Computed values

[r²SCANh] CsAuSe (space group Cmcm): calculated min. direct gap = 2.853 eV
[DSH] CdCN2 (space group R-3m), shear strain of +2.4% between the [11-20] and [1-100] directions: calculated min. direct gap = 4.521 eV
[r²SCANh] MgSiO3 (space group R3c): calculated min. direct gap = 7.483 eV [experimental value: MgSiO3 (enstatite, Pbca): band gap 8.8 eV (300 K, normal-incidence specular reflectance)]
[r²SCAN0] In5AlSb6 (space group Pmm2): calculated min. direct gap = 1.293 eV
[DFT (r2SCAN)] CsGaSe2 (space group C2/c): calculated min. direct gap = 3.079 eV
[hybrid DFT (HSE06)] CsLiS (space group P63/mmc): calculated min. direct gap = 3.350 eV
[hybrid DFT (HSE06)] SrSnP2O8 (space group C2/m): calculated min. direct gap = 5.968 eV
[mTASK] β-TeO3: calculated min. direct gap = 2.560 eV
[hybrid DFT (HSE06)] YAl2CNO (space group R-3m), lattice parameters set to ScAl2CNO values: calculated min. direct gap = 1.780 eV
[TASK] BaGa2As2O7 (space group R32): calculated min. direct gap = 5.653 eV
[hybrid DFT (HSE06)] NaAg4Cl5 (space group I4/mmm): calculated min. direct gap = 3.985 eV
[AM05] Ba4N2HI (space group R-3m), +1.5% uniaxial strain along [0001]: calculated min. direct gap = 1.354 eV
[DD-r²SCANH] RaBaSe2 (space group R-3m): calculated min. direct gap = 3.809 eV
[AM05] BaAl2O4 (space group Ama2), +1% biaxial strain in the (001) plane: calculated min. direct gap = 4.037 eV [experimental value: BaAl2O4 (P63): optical gap 6.5 eV (roughly, at 10 K, by ultraviolet excitation spectroscopy, on a powder)]
[DFT-PBEsol] NaAsTe2 (space group R-3m): calculated min. direct gap = 1.123 eV
[vdW-DF-C09] Al5P2As3 (space group Imm2), lattice parameters set to Ga5P2As3 values: calculated min. direct gap = 1.408 eV
[DD-RSH-CAM] In2ZrBr6 (space group P-3m1): calculated min. direct gap = 3.910 eV
[hybrid DFT (HSE06)] Ag2HgGeS2Se2 (space group Fmm2), lattice parameters set to Ag2HgSnS2Se2 values: calculated min. direct gap = 0.739 eV
[M06-2X] Al6PAs5 (space group P-4m2), under an applied pressure of 1 GPa: calculated min. direct gap = 4.134 eV
[hybrid DFT (HSE06)] HfZr2GeC4 (space group P3m1): calculated min. direct gap = 1.688 eV
[revPBE0] Al2PSb (space group P3m1), uniaxial strain ε = +1.5% along [11-20]: calculated min. direct gap = 1.534 eV
[hybrid DFT (HSE06)] CsNaSeF6 (space group P312), -2% biaxial strain in the (0001) plane: calculated min. direct gap = 5.918 eV
[WC] Cu2InBSe4 (space group I-4): calculated min. direct gap = 0.553 eV
[HISS] Ba2SeH2 (space group I4/mmm), ε_biax = +0.5% in the (100) plane: calculated min. direct gap = 3.254 eV, strain energy E_s = 0.333 meV per atom, mean in-plane stress σ_∥ (positive = tensile) = 0.440 GPa
[hybrid DFT (HSE06)] Ga2AlP2Bi (space group I-4m2), lattice parameters set to Ga2AlP2Sb values: calculated min. direct gap = 0.692 eV
[DD-r²SCANH] NaInSTe (space group Cc): calculated min. direct gap = 3.030 eV
[revPBE0+SOC] CaLa2ZrO6 (space group R3): calculated min. direct gap = 6.995 eV
[hybrid DFT (HSE06)] CsAuMgTe2 (space group Cmme), under biaxial strain of +3% in the (010) plane, other dimensions fixed: calculated min. direct gap = 3.306 eV, strain energy E_s = 6.398 meV per atom, mean in-plane stress σ_∥ (positive = tensile) = 0.857 GPa
[HSE06@PBE] rock-salt NaBr, under an applied pressure of 3 GPa: calculated min. direct gap = 5.707 eV [experimental value: NaBr (rock-salt, Fm-3m) at ambient pressure: band gap 7.5 eV (approximate)]
[GW (G₀W₀@r²SCAN)] ScSeF (space group C2/m), ε_biax = +1.5% in the (001) plane: calculated min. direct gap = 3.370 eV
[DFT-PBEsol] In2GaAlN4 (space group P-42m), ε_biax = -1% in the (001) plane: calculated min. direct gap = 0.762 eV
[GW (G₀W₀@r²SCAN)] Ag3H2F (space group I4/mmm): calculated min. direct gap = 1.365 eV